DFT results

| crystal | symmetry | system | theory | remark | result | lab value |
|---|---|---|---|---|---|---|
| Cu$_4$TiTe$_4$ | P-43m | - | r2SCAN meta-GGA | - | formation energy from the elements -0.34 eV per atom | - |
| RbRh$_2$H$_7$ | Cmmm | - | r2SCAN+rVV10, for the best-conducting or the mean polarisation | - | lowest plasmon excitation energy (polarization-averaged or polarized along the best-conducting direction) 2.66 eV | - |
| Li2SnI6 | P-31m | - | HSE06 hybrid DFT | - | theoretical bandgap 1.40 eV | - |
| AgZn$_2$GaTe$_4$ | I-42m | - | r2SCAN+rVV10, averaged at 300 K | - | ⟨m$_h$*⟩ 0.52 mₑ | - |
| Na$_3$Sm$_2$(BO$_3$)$_3$ | Amm2 | - | r2SCAN meta-GGA | - | ε$_s$ 12.2 | - |
| BaSrZn$_2$O$_4$ | Amm2 | - | r2SCAN meta-GGA | - | cell volume per atom 14.6 Å³ per atom | - |
| cubic RbMgH$_3$ | - | temperature: 300, carriers: holes, doping: 19 | r2SCAN meta-GGA | - | deformation potential constant for holes 0.6 eV; high-frequency dielectric constant ε$_∞$ used in the AMSET calculation 3.4; static dielectric constant used in AMSET 8.9; effective polar optical phonon energy ħω_po 122 meV; input longitudinal modulus for the AMSET calculation 81 GPa | - |
| layered perovskite K$_2$MgF$_4$ | - | - | r2SCAN meta-GGA | without LO-TO splitting | maximum zone-center phonon frequency (no LO-TO splitting) 493 cm^-1 | - |
| Ca$_5$P$_8$ | C2/m | - | r2SCAN+rVV10 | - | ε$_s$ 15.3 | - |
| CuZnPS$_4$ | I-4 | temperature: 300, carriers: holes, doping: 19 | r2SCAN meta-GGA | - | high-frequency dielectric constant ε$_∞$ used in the AMSET calculation 6.2; static dielectric constant used in AMSET 8.5; effective polar optical phonon energy ħω_po 31 meV; input longitudinal modulus for the AMSET calculation 89 GPa | - |
| Zr$_3$AlH | Pm-3m | - | isotropic Eliashberg theory in PBEsol | - | isotropic Eliashberg T$_c$ 2.1 K | - |
| Mn$_3$AuZn | I4mm | - | r2SCAN, from the Fermi surface | - | average plasma frequency 4.33 eV | - |
| ZrPI | Pmmn | - | r2SCAN+D4 | - | formation energy from the elements -1.14 eV per atom | - |
| Nb2SeSI2 | Imm2 | - | r2SCAN+rVV10 with independent particles and r2SCAN+rVV10's gap | - | ion-clamped dielectric constant within the independent-particle approximation (IPA) 11.54; spread in the absorption edge across light polarizations 0.34 eV | - |
| TlGeBrCl$_2$ | Cm | - | r2SCAN+rVV10 | - | cell volume per atom 31.0 Å³ per atom | - |
| KCu$_4$S$_3$ | P4/mmm | wavelength: 2480, thickness: 10 | r2SCAN meta-GGA | - | difference in reflectivity between polarization directions at a wavelength of 2480 nm 15 points | - |
| Cr$_2$Se$_3$ | P6$_3$/mcm | - | r2SCAN+rVV10 | - | cell volume per atom 19.0 Å³ per atom | Cr2Se3 (R-3): volume = 19.49 Å³/atom (diffraction) |
| (NH$_4$)$_2$CuBr$_3$ | Pnma | - | r2SCAN+rVV10 | - | density 3.03 g/cm3; energy above the lowest-energy combination of other phases 21 meV per atom; cohesive energy of the solid 3.18 eV per atom | - |
| LiAuSe | Cmcm | - | r2SCAN+rVV10 | - | formation energy from the elements -0.64 eV per atom | - |
| L21 Cu$_2$HfAl | - | - | r2SCAN meta-GGA | - | room-temperature resistivity 12.8 μΩ·cm | - |
| La3AgGeSe7 | P63 | - | r2SCAN meta-GGA | without LO-TO splitting | maximum zone-center phonon frequency (no LO-TO splitting) 298 cm^-1 | - |
| AlAsO4 | Cmcm | - | a calculation of effective masses (r2SCAN on HSE06's structure, without spin-orbit coupling) | - | ⟨m$_h$*⟩ 2.60 mₑ; electron density-of-states effective mass 0.42 mₑ; electron effective mass in the lightest direction 0.33 mₑ; largest principal value of the conduction-band effective mass tensor 0.50 mₑ; interband spacing to the next-higher band at the electron band edge 1.96 eV; density of states effective mass of holes m$_{dh}$ 6.54 mₑ | - |
| KPb$_2$Br$_5$ | I4/mcm | - | r2SCAN+rVV10 | - | theoretical minimum direct band gap 3.39 eV | KPb2Br5 (monoclinic, P21/c): band gap = 4.12 eV |
| TeO$_2$ | Pnma | - | r2SCAN meta-GGA | without LO-TO splitting | maximum zone-center phonon frequency (no LO-TO splitting) 796 cm^-1 | TeO2 (alpha-TeO2 tetragonal, P41212): highest zone-centre phonon = 784 cm⁻¹ (single crystal, polarized Raman) |